CaAu2O4 (space group I41/a); PW91; electron band mass: 2.25 m_0
ordered In₀.₅Ga₀.₅N (space group No. 160); HSE06; calculated E_gap: 1.11 eV [experiment: In0.5Ga0.5N (alloy, wurtzite, P63mc): band gap 1.75 eV (film, 295 K, optical absorption)]
CdSiH₃F₃ (space group No. 47); PBEsol; calculated E_gap: 0.00 eV
SnTiBa₂O₆ (space group No. 225); PBE; ΔHf: -2.67 eV/atom
CrHf₄N₅ (space group No. 87); PBEsol; V/N: 10.9 Å3/atom
Ta₂SbAsO₁₀ (space group No. 6), P = 10 GPa; r2SCAN+D3(BJ)-ATM; V/N: 12.5 Å3/atom
IrPdGe (space group No. 194); MACE-MPA-0 (machine-learned potential); ΔHf: -0.09 eV/atom
Mg3Hg2ZnSe6 (space group P3m1); rVV10+SOC (remark: doubtful: the gap is so narrow that the bands may be crossed or inverted); calculated E_gap: 0.14 eV
MnFePtCo5 (space group Pmmm); PBEsol; density ρ: 11.09 g/cc; mean nearest-neighbour distance: 2.458 Å; unit cell dimension a: 3.520 Å; b-axis length: 5.051 Å; unit-cell edge length c: 5.058 Å; mean distance d_avg of the 12 nearest atoms from the Co site: 2.508 Å
WZ AlAs; HSE06@PBE; calculated direct gap Eg,dir: 2.491 eV [experiment: AlAs (F-43m): smallest direct gap 3.0 eV (300 K)]
ZrSnS₂ (space group No. 166), P = 2 GPa; LDA; V/N: 20.5 Å3/atom
Mg₂PI (space group No. 160); PBE0@PBE; calculated E_gap: 2.58 eV